With DFT-LDA, we obtain for w-boron nitride (-1.2% strain applied along the [11-20] axis) a theoretical lowest direct bandgap of 8.115 eV. Experimentally, BN (hexagonal (h-BN), P63/mmc) has a smallest direct gap of 6.45 eV (film, doped, 300 K, photocurrent excitation spectroscopy).
Calculations on Mg4AgAl [I422] with DFT (PBEsol) yield a V/N of 20.5 Å³ per atom.